Calculated properties

[SevenNet-l3i5 (machine-learned potential)] BaGe₇As₁₂ (R3̄, rhombohedral): volume = 26 Å³ per atom
[PBEsol] GaVO₄ (C2/m, monoclinic): volume = 11 Å³ per atom
[PBEsol] Ba2Pd6GaAl (R-3): volume = 21 Å³ per atom
[r2SCAN] Au₆Mg₅Cu₃ (Amm2, orthorhombic): volume = 17 Å³ per atom
[r2SCAN] Ca₃InGa (Cmcm, orthorhombic): volume = 30 Å³ per atom
[PBEsol] Nb₂GaC (R3̄m, rhombohedral): volume = 14 Å³ per atom
[r2SCAN] Rh₃Mg₂Ga (P4/mmm, tetragonal): volume = 14 Å³ per atom
[Stillinger-Weber (force field)] Hg2Zn3Te5 (R3m): volume = 30 Å³ per atom
[r2SCAN] Sc₈C₂Bi₃Pb (Amm2, orthorhombic): volume = 22 Å³ per atom
[PBEsol] Sc4TiMnNi6 (P-3m1): volume = 14 Å³ per atom
[PBEsol] CdZnSSe (Pm, monoclinic): volume = 23 Å³ per atom
[PBEsol] TiPt₅ (P2/m, monoclinic): volume = 15 Å³ per atom
[r²SCAN+D3(BJ)] Zr₂Ru₃PdSi₃ (Amm2, orthorhombic): volume = 15 Å³ per atom
[LDA] Ba₂ZnSn (Fm3̄m, cubic): volume = 33 Å³ per atom
[PBEsol] ZrTiCu (P4/nmm, tetragonal): volume = 17 Å³ per atom
[PET-OMAD-S (machine-learned potential)] Zr₄Ru (I4/m, tetragonal): volume = 20 Å³ per atom
[r²SCAN+D3(BJ)-ATM] Nb₃Ge (Cmcm, orthorhombic): volume = 17 Å³ per atom [measured: Nb3Ge (Pm-3n): volume 17.25 Å³/atom (diffraction)]
[SevenNet-0 (machine-learned potential)] Pt₂AuZn₇ (P3m1, trigonal): volume = 17 Å³ per atom
[PBEsol] PtCuBi₂ (P3̄m1, trigonal): volume = 22 Å³ per atom
[r²SCAN+D3(BJ)] NbPtS₄ (P2/m, monoclinic): volume = 20 Å³ per atom
[r2SCAN] PdCuIn2Sn4 (P2/m): volume = 24 Å³ per atom
[PBEsol] Al₈N₂P₄SbAs (Fmm2, orthorhombic): volume = 18 Å³ per atom
[PBEsol] Fe8Co2Si (C2/m): volume = 11 Å³ per atom
[HSE06] ordered La₂Te₂.₇₅S₀.₂₅ (C2, monoclinic): volume = 41 Å³ per atom